DFT results

[DFT-r2SCAN] Ti13Ga3B20 in P-6m2: calculated band gap = 0.00 eV
[DFT-r2SCAN] YTi4N5 in P1: calculated band gap = 0.00 eV
[DFT-HSE06] rhombohedral NiCr3O6 in R3, rhombohedral: calculated band gap = 1.76 eV
[r2SCAN+rVV10] Mg5O3Se2 in P-42m: calculated band gap = 2.96 eV
[DFT-HSE06] trigonal MgInAlSiS6 in P31, trigonal: calculated band gap = 3.42 eV
[r2SCAN+rVV10] MnZn2P2 in P-4m2: calculated band gap = 0.59 eV
[DFT-HSE06] Zr2PNO5F6 in I41md: calculated band gap = 2.85 eV
[DFT-r2SCAN] alpha-strontium dibromide: calculated band gap = 5.11 eV
[r2SCAN+rVV10] monoclinic Cu2VS2 in P2/m, monoclinic: calculated band gap = 0.00 eV
[DFT-r2SCAN] orthorhombic TiOs3O8 in Immm, orthorhombic: calculated band gap = 0.00 eV
[DFT-r2SCAN] trigonal Os12Ir5B17 in P3m1, trigonal: calculated band gap = 0.00 eV
[DFT-HSE06] monoclinic SnGeS2 in P21, monoclinic: calculated band gap = 2.13 eV
[DFT-HSE06] cubic MgZn3O4 in Pm-3m, cubic: calculated band gap = 3.05 eV [observed: Mg0.25Zn0.75O (alloy, wurtzite, P63mc): band gap 3.8 eV (film, 300 K, optical absorption)]
[DFT-HSE06] trigonal cadmium pyroantimonate (Cd2Sb2O7) in P3121, trigonal: calculated band gap = 2.63 eV
[DFT-HSE06] cubic Cs2ScInF6 in Fm-3m, cubic: calculated band gap = 5.03 eV
[DFT-r2SCAN] rhombohedral TiGeF8 in R-3, rhombohedral: calculated band gap = 4.44 eV